## tetragonal Ca5Sn2Sb in I4/mcm, neutral N_{i}, 32-atom cell
r2SCAN meta-GGA results
density of states within about 0.4 eV of the Fermi level: 0.258 states/eV per atom

## Zr3TiMo2N6 in C2/m
HSE03 results
density of states within about 0.4 eV of the Fermi level: 0.313 states/eV per atom

## trigonal Li3CeBi2 in P-3m1, (10-10) slab, 12.1 Å film
SCAN+rVV10 results
remark: doubtful: it includes the strain energy of another functional's geometry
surface energy: 1.0 J/m2

## CaAuSb in P63mc, (11-20) surface, 4.6 Å film
r2SCAN meta-GGA results
remark: doubtful
surface energy: 0.7 J/m2

## tetragonal CsK2RhO2 in I4/mmm, neutral V_{K}, 30-atom cell, from the pure elements
r2SCAN+D3(BJ)-ATM results
defect formation energy: 2.2 eV

## Pt8Pd in I4/mmm, (110) surface, 17.6 Å film
r2SCAN+SOC results
computed band gap: 0.0 eV

## triclinic Mg3Cd3S2Te4 in P1
TM results
computed widest gap near the Fermi level: 1.359 eV
computed gap between filled and empty levels: 1.359 eV

## monoclinic CaAl2SiO6 in Cc, Zn_{Al} (4-fold site), 1 in 8
HSE06 hybrid DFT results
lattice constant a: 9.777 Å
lattice constant b: 8.617 Å
lattice constant c: 5.297 Å
mean distance from the doped site to its 4 nearest neighbours: 1.901 Å
change in volume per atom: 1.620 %

## In7P4As2Sb in Cm
DFT (PBEsol) results
computed gap between filled and empty levels: 0.000 eV

## tetragonal Hf2FeCu in P4/mmm, (110) slab, 8.8 Å film
r2SCAN meta-GGA results
net moment: 0.1 μB/atom

## tetragonal Sc5Ag4Zn in P4/mmm, (101) slab, 6.6 Å film
r2SCAN+D3(BJ)-ATM results
remark: doubtful
density of states within about 0.2 eV of the Fermi level: 0.781 states/eV per atom

## orthorhombic In5GaP5Sb in Pmm2
DD-RSH-CAM results
computed widest gap near the Fermi level: 0.690 eV
computed gap between filled and empty levels: 0.690 eV

## Ga2AlAsSe3 in Cm, Hg substituting for Al, 1 in 6
r2SCAN meta-GGA results
remark: doubtful
net spin moment of the cell: 0.000 μB

## Ba2Sb2AsP3 in P1
MACE-MPA-0 (machine-learned potential) results
bulk modulus: 31 GPa

## monoclinic CsAg3Se2 in C2/m, (100) slab, 15.2 Å film
sX-LDA results
computed smallest direct gap: 0.859 eV

## PdAuSnBi in P3m1, neutral Au-on-Pd antisite, 36-atom cell, from the pure elements
DFT (PBEsol) results
defect formation energy: 0.6 eV

## cubic CuSbF6 (copper(I) hexafluoroantimonate) in Fm-3m, Bi_{Sb}, 1 in 4
r2SCAN meta-GGA results
mean distance from the doped site to its 6 nearest neighbours: 2.265 Å

## In2Al2P3As in Fmm2, Ge substituting for As, 1 in 4
r2SCAN meta-GGA results
substitution energy: 2.0 eV

## hexagonal MnAu3 in P63/mmc, (0001) slab, 9.4 Å film
HSE06 hybrid DFT results
remark: not the ground state; doubtful: it includes the strain energy of another functional's geometry
surface energy: 0.9 J/m2

## trigonal AlB2P3 in P3m1, neutral Al_{P} (site 4 of 6), 36-atom cell
r2SCAN meta-GGA results
largest shift of a host atom: 0.611 Å

## Ta2RuCo5 in Cmmm, Pd substituting for Ru, 1 in 4
r2SCAN+rVV10 results
density of states within about 0.4 eV of the Fermi level: 0.872 states/eV per atom

## tetragonal BPSe4 in I-4, (100) slab, 5.6 Å film
r2SCAN+rVV10 results
computed band gap: 1.6 eV

## orthorhombic BaCrO4 (barium chromate) in Cmcm, (100) slab, 7.7 Å film
HSE06 hybrid DFT results
mean distance to the nearest neighbour: 1.802 Å
distance between the film's outermost nuclei: 6.467 Å
shortest distance between two atoms: 1.603 Å

## orthorhombic Ga2S3 (gallium(III) sulfide) in Cmc21, 2D form, 1 layer
HSE06+D3 results
computed band gap: 3.0 eV
lab value: bulk Ga2S3 (monoclinic, Cc): band gap 3.05 eV (single crystal, 300 K, thermoreflectance)

## monoclinic Sn2GeS2Se4 in C2/m, Bi_{Sn}, 1 in 6
RS-DDH results
remark: doubtful
net spin moment of the cell: 0.001 μB
largest spin moment on one atom: 0.000 μB

## tetragonal Ga2PBi in I-42d, (110) slab, 6.2 Å film
HSE06 hybrid DFT results
ionization energy: 4.8 eV

## tetragonal InAl2NP2 in I-4m2, neutral Li_{i}, 30-atom cell, from the pure elements
DFT (PBEsol) results
defect formation energy: -0.1 eV

## hexagonal Zr2TiN in P63/mmc
BEEF-vdW results
density of states within about 0.2 eV of the Fermi level: 0.956 states/eV per atom

## Sc2ZnSnN4 in Pm, neutral Sn-on-Sc antisite (site 2 of 2), 32-atom cell, from the pure elements
PET-OMat-S (machine-learned potential) results
defect formation energy: 3.9 eV

## karrooite (MgTi2O5) in Cmcm, Cu substituting for Ti, 25% Cu
PBEsol+DMFT results
largest lasting moment of a d shell in the paramagnet: 0.107 μB
largest instantaneous moment of a d shell: 0.937 μB

## cubic Pd7Te in Fm-3m, neutral V_{Te}, 32-atom cell, Te-rich
DFT (PBEsol) results
defect formation energy: 2.3 eV

## La3Y6In9BiTe17 in P1
HSE06 hybrid DFT results
computed widest gap near the Fermi level: 0.270 eV
computed gap between filled and empty levels: 0.000 eV